Computed values

- NaTl-type LiZn(111) surface in Fd-3m, 17.8 Å film: GGA-PBE work function φ 2.79 eV
- InGa2P3(110) surface in Cmc21, 7.8 Å film: PBEsol+D3 conduction band minimum below the vacuum level 3.66 eV
- SnHgSeTe in R3m: PBE+D3(BJ) cell volume per atom 32.7 A^3/atom
- Mg4Ag3Au in Im-3m: r²SCAN cell volume per atom 17.8 A^3/atom
- WMoSeTe3 in Cm, neutral Se-on-W antisite (next to 3 Se and 3 Te), 24-atom cell, from the pure elements: SevenNet-0 (machine-learned potential) (remark: doubtful: it includes the strain energy of another functional's geometry) defect formation energy 1.82 eV
- Al4P3N in P-43m: PET-OMat-S (machine-learned potential) formation energy from the elements -0.66 eV per atom
- BiSb3SeTe5(010) surface in Cm, 6.4 Å film: GGA-PBE conduction band minimum below the vacuum level 4.23 eV
- WSiC2 in R3m, P incorporated on the C sublattice (PC) (3-fold site), 12.5% P: GGA-PBE density of states within about 0.4 eV of the Fermi energy 0.447 states/eV per atom
- Pb2SnSe3(100) surface in I4/mmm, 8.6 Å film: GGA-PBEsol ionisation energy 4.55 eV
- CoPd(11-20) surface in P-6m2, 5.3 Å film: MEAM (force field) E_surf 2.05 J/m2
- ordered PbS0.4Se0.6(100) surface in I4/mmm, 4.3 Å film: GGA-PBEsol ionisation energy 4.82 eV
- ordered RuGe0.5Si0.5(100) surface in P21, 14.3 Å film: HSE computed bandgap energy 0.00 eV; vs measured: bulk RuGe0.5Si0.5 (alloy, P213): band gap 0.2 eV (electrical transport)
- NbMoS4 in Pmma, Sb incorporated on the Nb sublattice (SbNb), 1 in 4: PET-OMat-S (machine-learned potential) (remark: doubtful: it includes the strain energy of another functional's geometry) substitution energy 5.19 eV
- MgLi in R-3m: GGA-PBE computed bandgap energy 0.00 eV
- ordered InBr0.5I0.5 in Amm2, 2D sheet, 3 layers: HSE06@PBE (remark: doubtful) conduction band minimum below the vacuum level 3.19 eV
- ordered Sn0.25Ge0.75 in Cm: LDA cell volume per atom 24.6 A^3/atom
- TiHfCN in R3m, (11-20) surface, 9.5 Å film: GGA-PBE mean nearest-neighbor separation 2.099 Å, slab thickness between the outermost nuclei 7.893 Å, closest atom–atom distance 2.003 Å
- Li2ZrTeO6 in R3, neutral He at an interstitial site (He_{i}), 40-atom cell: WC computed width of the largest electronic gap close to EF 2.978 eV, computed ε(lowest unoccupied) − ε(highest occupied) 2.978 eV; vs measured: undoped Li2ZrTeO6 (R3): optical gap 4.06 eV (at an unstated temperature)
- Sn3Se2Te in Immm: HSE03 computed ε(lowest unoccupied) − ε(highest occupied) 0.018 eV
- Ac2O2BrCl in P4mm, I incorporated on the Cl sublattice (ICl), 1 in 4: r²SCAN+D3(BJ)-ATM (remark: doubtful: it includes the strain energy of another functional's geometry) substitution energy 1.41 eV
- Mg4SnSiO8 in F-43m, neutral H at an interstitial site (H_{i}), 28-atom cell, from the pure elements: r²SCAN (remark: doubtful: it includes the strain energy of another functional's geometry) defect formation energy 2.41 eV
- ordered Sc0.5Ga0.5N in P3m1, neutral Ga-on-Sc antisite (GaSc), 36-atom cell: GGA-PBEsol computed width of the largest electronic gap close to EF 2.129 eV, computed ε(lowest unoccupied) − ε(highest occupied) 2.129 eV
- marcasite-type iron diphosphide(010) surface in Pnnm, 11.3 Å film: r²SCAN (remark: doubtful) conduction band minimum below the vacuum level 5.13 eV
- Sc2GaN3(010) surface in Immm, 6.7 Å film: GGA-PBE ionisation energy 4.13 eV
- α-cristobalite silicon(IV) oxide(001) surface, 5.3 Å film: HSE06@PBE computed smallest valence-to-conduction band gap at the same k-point 5.313 eV; vs measured: bulk SiO2 (P42/mnm): optical gap 8.75 eV (single crystal, 290 K, optical absorption threshold)
- Mg3ZnS3Se in Pmm2: GGA-PBEsol cell volume per atom 22.5 A^3/atom
- Hg2ZnS2Se in P3m1: PET-OMat-S+D3(BJ) (machine-learned potential) frequency of the lowest Γ-point optical mode (negative values denote imaginary frequencies) 22.97 1/cm
- InI in Cmcm, (010) surface, 6.2 Å film: GGA-PBEsol conduction band minimum below the vacuum level 2.76 eV
- ordered WSe1.5Te0.5 in C2/m: rev-vdW-DF2 formation energy from the elements -0.41 eV per atom
- antifluorite Mg2Sn in Fm-3m, (111) surface, 11.8 Å film: GGA-PBE mean nearest-neighbor separation 2.890 Å, slab thickness between the outermost nuclei 9.264 Å, closest atom–atom distance 2.840 Å
- ordered Ta0.5Nb0.5(010) surface in Cmmm, 9.3 Å film: GGA-PBEsol mean nearest-neighbor separation 2.754 Å, slab thickness between the outermost nuclei 6.784 Å, closest atom–atom distance 2.749 Å
- CoFe(11-20) surface in R-3m, 8.7 Å film: EAM (force field) E_surf 2.02 J/m2